r2SCAN+D4 run on PbBrF (space group P4/nmm, #129) finished: E_form = -1.88 eV atom⁻¹
PBE run on Cs2AgBiCl6 double perovskite (space group Fm-3m) finished: E_form = -1.38 eV atom⁻¹
optB88-vdW run on HfRh (space group Pm-3m) finished: E_form = -0.86 eV atom⁻¹; vs expt.: formation enthalpy -192 kJ/mol (give or take 0.023)
PET-MAD (a learned potential that was trained on r2SCAN), at its own relaxed structure and not DFT's run on AlB2-type NbB₂ (space group P6/mmm, #191) finished: E_form = -0.78 eV atom⁻¹; vs expt.: formation enthalpy -59 kcal/mol (298 K)